DFT results

DFT-PBEsol run on AlTaO4 (P-4m2) finished: volume = 9.7 Å³ per atom [lab value: AlTaO4 (C2/m): volume = 11.73 Å³/atom (diffraction)]
MACE-MPA-0 (machine-learned potential) run on TiN (P63/mmc), on the lattice of ZrN finished: elastic constant C44 = 12.54 GPa, Poisson's ratio (Hill average) = 0.274 [lab value: unstrained TiN (Fm-3m): Poisson's ratio = 0.25]
DFT (LDA) run on Ta6AgAl (Pm-3), +1.5% biaxial strain in the (001) plane, other dimensions held finished: mean distance to the nearest neighbour = 2.647 Å, shortest distance from Al to its first shell of neighbours = 2.870 Å, longest distance from Al to its first shell of neighbours = 2.899 Å
MACE-MPA-0 (machine-learned potential) run on Li8PbO6 (R-3), -2% biaxial strain in the (11-20) plane finished: volume = 9.4 Å³ per atom [lab value: unstrained Li8PbO6 (R-3): volume = 9.24 Å³/atom (diffraction)]
SevenNet-l3i5 (machine-learned potential) run on MnFePt3Ni3 (P4mm) finished: lowest optical phonon at the zone centre (negative if imaginary) = 67.16 cm⁻¹
DFT-PBEsol run on w-BN, +3% biaxial strain in the (0001) plane, other dimensions held (remark: without LO-TO splitting) finished: top optical phonon = 1080 cm⁻¹ [lab value: unstrained BN (hexagonal, AA' stacking, P63/mmc): highest zone-centre phonon = 1367 cm⁻¹ (infrared spectroscopy)]
DFT-PBE run on Pb2ZrTiO6 (P4mm), +2% uniaxial strain along [100], other dimensions held (remark: doubtful) finished: mean electron mass = 0.96 electron masses
DFT-PBEsol run on ordered Ta0.5Nb0.5N (P3m1), +2% uniaxial strain along [11-20] finished: volume = 10.6 Å³ per atom
HSE06@PBE run on ordered Ga0.5Al0.5Sb (P3m1) finished: calculated smallest direct gap = 0.839 eV
non-SCC DFTB+LJ (tight binding) run on MoS2, freestanding sheet, -2.4% biaxial strain in its plane finished: mean electron mass = 0.65 electron masses
PW91 run on K2TaNbO6 (Fm-3m) (remark: doubtful: it includes the strain energy of another functional's geometry) finished: energy of formation = -2.63 eV per atom
AM05 run on NiSb (Fm-3m) (remark: doubtful: it includes the strain energy of another functional's geometry) finished: energy relative to the P63/mmc structure = 304.1 meV/atom